## YCd2 in P6/mmm, #191
PBEsol results
volume per atom: 23 Å3/atom
measured: YCd2 (P-3m1): volume = 24.09 Å³/atom (diffraction)

## BiTeI in Pnma, #62
r2SCAN+rVV10 results
volume per atom: 38 Å3/atom

## FeB-type YNi in Pnma
r2SCAN results
volume per atom: 20 Å3/atom
measured: volume = 20.34 Å³/atom (diffraction)

## CsGaSiTe4 in I-4, #82
r2SCAN results
volume per atom: 40 Å3/atom